DFT results

polar orthorhombic (Pca21) ZrO2 with Ba on 3.12% of the cation sites and compensating vacancies on 1.56% of the O sites, (111) film at 0% biaxial strain, one quasi-random Zr31BaO63 cell | LDA (remark: not checked against measurements) | cell parameter a 5.232 Å | unit-cell parameter b 5.018 Å | lattice parameter c 5.052 Å
CaAg (Cmcm), axes a < c < b | r²SCAN | unit-cell edge length a 4.091 Å | b-axis lattice constant 11.306 Å | c 4.633 Å [lab value: a = 4.058, b = 11.457, c = 4.654 Å (diffraction, on the paper's own axes)]
RP Ba3Ti2O7, (001) film at +2% biaxial strain, space group Fmm2, the ideal Ruddlesden-Popper cell's axes a ≤ b | LDA (remark: not checked against measurements) | lattice parameter along the a axis 4.026 Å | b lattice parameter 4.026 Å | c 20.653 Å | V_f.u. 167.39 Å³ | average inter-octahedral bond angle at the shared anions 174.0 degrees
rock salt GaN with Mg on 8.33% of the cation sites and O on 8.33% of the anion sites, stress-free, one quasi-random Ga44Mg4N44O4 cell | r²SCAN (remark: not checked against measurements) | cell parameter a 4.225 Å